DFT results

Formula, Space group, Functional, Result, experimental value
Ti2VMo, F-43m, r2SCAN, unscreened plasma energy of free electrons 5.79 eV; lowest plasmon 9.99 eV; plasmonic quality −ε1/ε2 at 633 nm 0.12; sunlight absorbed by an opaque piece 39 %; daylight through a 10 nm film 21 %; mean interband ε2 from 800 to 2500 nm 30, -
CaAg2Ga2, I4/mmm, r2SCAN, mean Bader charge (Ca) 1.44 e; mean Bader charge (Ag) -0.52 e; mean Bader charge (Ga) -0.20 e, -
Li2Ba2NpS5, C2/m, r2SCAN shifted to the HSE06 gap, calculated onset above band gap 0.09 eV; onset of direct absorption at 10 per μm 3.51 eV; direct absorption at 589 nm 0.00 per μm; efficiency of an ideal solar cell 0.5 μm thick by direct absorption 5.8 %, -
Cu9ZnAl2, P4/mmm, r2SCAN, absorption of a small sphere in water (400 to 700 nm) 26 μm²/μm³; absorption of a small sphere in water (700 to 1350 nm) 0.81 μm²/μm³, -
K2Pt(NO2)4Br2, P21/c, r2SCAN, bulk modulus 19 GPa, -
zinc aluminum selenide, P-42m, r2SCAN + spin-orbit coupling, r2SCAN gap with the coupling 2.57 eV, "ZnAl2Se4 (I-4): band gap = 3.52 eV (13 K, optical energy gap)"
ordered Ba0.5Sr0.5PdTl2, Amm2, r2SCAN, reflectance (450 nm) 54 %; reflectance (550 nm) 55 %; reflectance (633 nm) 53 %; reflectance (650 nm) 53 %, -
FrRb4Br5, Immm, r2SCAN+rVV10, energy above hull 22 meV/atom; density 3.80 g/cm³; formation energy with spin-orbit coupling -1.962 eV/atom, -
Ba2Zn17, R-3m, r2SCAN, permittivity at 633 nm (ε1) -17; permittivity at 633 nm (ε2) 35, -
YTaRh2Sb2, Pmn21, HSE06, calculated band gap 1.3 eV, -
K3InPu2S6, C2/m, r2SCAN+rVV10, mean electron mass 18.00 electron masses, -
Ti3Au2Ga3, Immm, r2SCAN, nearest neighbours (Ga–Ga) 2.67 Å; nearest neighbours (Au–Ga) 2.71 Å; nearest neighbours (Ti–Au) 2.73 Å; nearest neighbours (Ti–Ga) 2.80 Å, -
NaAgZrS3, P21/m, r2SCAN, distance to the next valence band 0.10 eV, -
Ba2Co2As2N, P-1, r2SCAN, nearest neighbours (Co–N) 1.77 Å; nearest neighbours (Co–As) 2.36 Å; nearest neighbours (Ba–N) 2.85 Å, -
Mg5AgAu2In2, P4/mbm, r2SCAN, calculated band gap with spin-orbit coupling 0.00 eV, -
Au6Zn8Ge, R-3, r2SCAN, "electrons per atom (filled shells, Au 5d) 9.7; band centre from the Fermi level (filled shells, Au 5d) -5.24 eV; electrons per atom (filled shells, Zn 3d) 10; band centre from the Fermi level (filled shells, Zn 3d) -7.54 eV; electrons per atom (filled shells, Ge 4s) 1.8; band centre from the Fermi level (filled shells, Ge 4s) -8.69 eV", -
CaNi2RhGa4, R-3m, r2SCAN, quadrupole coupling size (Ni) 2.88 MHz; highest NQR line (Ni) 1.44 MHz; field gradient Vzz (Rh) -1.60 ×10²¹ V/m²; field gradient's asymmetry (Rh) 0.00, -
Hf4TiZn, P4/mmm, r2SCAN, volume 20 Å³ per atom, -
Rb2PbCoO4, I-4, r2SCAN+U, field gradient Vzz (O) 11.6 ×10²¹ V/m²; field gradient's asymmetry (O) 0.20; quadrupole coupling size (O) 7.18 MHz; highest NQR line (O) 2.14 MHz, -
EuCmV2O8, I-4m2, r2SCAN, "electrons per atom (filled shells, Cm 5f) 7.1; band centre from the valence band top (filled shells, Cm 5f) -0.44 eV; electrons per atom (filled shells, V 3d) 2.9; band centre from the valence band top (filled shells, V 3d) -3.61 eV; electrons per atom (filled shells, O 2p) 4.8; band centre from the valence band top (filled shells, O 2p) -2.58 eV", -
FeRu3Si2, P4/mmm, r2SCAN, energy of formation -0.5 eV per atom, -
LaMg4Ni2, Cmmm, r2SCAN, field gradient Vzz (La) 8.78 ×10²¹ V/m²; field gradient's asymmetry (La) 0.13; quadrupole coupling size (La) 43.7 MHz; highest NQR line (La) 9.35 MHz; field gradient Vzz (Ni) -1.20 ×10²¹ V/m²; field gradient's asymmetry (Ni) 0.32, -
LiEuGe2, Pnma, r2SCAN, bulk modulus 47 GPa, -
zinc sulphide, P3m1, r2SCAN, electron density of states mass 0.20 m_e; effective density of conduction states at 300 K 2.2e+18 per cm³; distance to the next conduction band 0.22 eV; hole mass 1.1 m_e; hole density of states mass 1.9 m_e; effective density of valence states at 300 K 6.8e+19 per cm³, ZnS (phase not stated): hole mass = 0.59 m_e
CsCu3Sc2S5, Cmcm, r2SCAN, electron mass (along a) 0.58 m_e; electron mass (along b) 4.0 m_e; electron mass (along c) 27 m_e, -
CsNaRuF6, P312, HSE06, calculated band gap 2.5 eV, -
Pr5Rh4Sn10, P4/mbm, r2SCAN, nearest neighbours (Rh–Sn) 2.61 Å; nearest neighbours (Pr–Sn) 3.17 Å, -
Ta2NiP, Amm2, r2SCAN, elastic constant (C11) 398 GPa; elastic constant (C12) 200 GPa; elastic constant (C13) 171 GPa; elastic constant (C22) 323 GPa; elastic constant (C23) 191 GPa; elastic constant (C33) 381 GPa, -
YAuZn3, P21/m, r2SCAN, mean Bader basin volume (Y) 15.4 Å³; mean Bader basin volume (Au) 24.8 Å³; mean Bader basin volume (Zn) 16.4 Å³, -
Y3Ru4Al12, P63/mmc, r2SCAN, bulk modulus 131 GPa, -
GdTbAg2S4, Cmm2, r2SCAN, nearest neighbours (Ag–S) 2.60 Å; nearest neighbours (Tb–S) 2.76 Å; nearest neighbours (Gd–S) 2.78 Å, -
Fe4Co8GaGe3, R-3m, r2SCAN, mean Bader charge (Fe) 0.42 e; mean Bader charge (Co) -0.19 e; mean Bader charge (Ga) 0.21 e; mean Bader charge (Ge) -0.11 e, -